Calculated properties

| formula | space group | case | method | volume [A^3/atom] | expt. |
|---|---|---|---|---|---|
| KY3S3TeSe | P-6 | - | PBEsol | 39.2 | - |
| Se (selenium) | P3121 | (0001) plane strained biaxially by -3% | PBE+D3(BJ) | 23.4 | unstrained Se (P3221): volume = 27.10 Å³/atom (diffraction) |
| GaAl4P2Sb3 | R3m | - | PBEsol | 25.4 | - |
| vanadium niobium oxide VNbO4 | I-4m2 | - | PBEsol | 12.0 | - |
| zirconium chromium nitride ZrCrN2 | P4/mmm | (001) plane strained biaxially by +2.25% | PBEsol | 10.9 | - |
| CHfSiO6 | P1 | +3% biaxial strain in the (100) plane | PET-OMat-S+D3(BJ) (machine-learned potential) | 12.5 | - |
| ordered Hf0.5Ti1.5N | Amm2 | (010) plane strained biaxially by -0.5% | PET-OMAD-S (machine-learned potential) | 12.7 | - |
| MoO3 | Cmcm | at 1 GPa | optB88-vdW | 12.4 | MoO3 (Pnma) at ambient pressure: volume = 12.69 Å³/atom (diffraction) |
| ordered Sn0.25Ge0.375Si0.375 | Cm | under uniaxial strain of +1% in the [100] direction | GFN1-xTB (tight binding) | 25.2 | - |
| holmium manganese silicide Ho2Mn3Si | Cmcm | - | PBE | 16.7 | - |
| 10H-ZnS | P63mc | -3% uniaxial strain along [11-20] | PET-OMat-S (machine-learned potential) | 19.9 | unstrained ZnS (10-layer polytype, P63mc): volume = 19.76 Å³/atom (diffraction) |
| platinum palladium silicide PtPdSi2 | Pmn21 | - | revPBE | 15.5 | - |
| SnGeSeTe | Pmm2 | (001) plane strained biaxially by +1.5% | PET-MAD-S 1.6 (machine-learned potential) | 29.4 | - |
| NiB | P63/mmc | +1% biaxial strain in the (0001) plane | RPBE | 8.8 | unstrained NiB (Cmcm): volume = 8.02 Å³/atom (diffraction) |
| Au-Cu-Sn compound AuCuSn8 | C222 | - | PBE | 25.5 | - |
| potassium sodium sulfide KNaS | Pnma | - | MACE-MPA-0 (machine-learned potential) | 25.5 | - |
| IrPtGe2 | Pmc21 | -1.2% biaxial strain in the (010) plane | MACE-MPA-0 (machine-learned potential) | 16.1 | - |
| C15 ZrMn2 | Fd-3m | - | PBE | 14.4 | - |
| Ge2Si | Pmn21 | under uniaxial strain of -3% in the [001] direction | Tersoff (force field) | 21.4 | - |
| Gd-Cu-Sn compound GdCuSn | P63mc | under uniaxial strain of +2% in the [1-100] direction | MACE-MPA-0 (machine-learned potential) | 22.5 | - |
| SnGe4SiN8 | R3m | - | PBEsol | 10.2 | - |
| ordered InTe0.5Se0.5 | R3m | - | PBE+D3(BJ) | 31.9 | - |
| copper thallium selenide CuTlSe2 | I-42d | (001) plane strained biaxially by +1.5% | PBE+U | 26.9 | unstrained CuTlSe2 (I-42d): volume = 24.81 Å³/atom (diffraction) |
| Fe-Co-Ni compound Fe3CoNi8 | P2/m | under uniaxial strain of +1.5% in the [001] direction | MACE-MPA-0 (machine-learned potential) | 11.2 | - |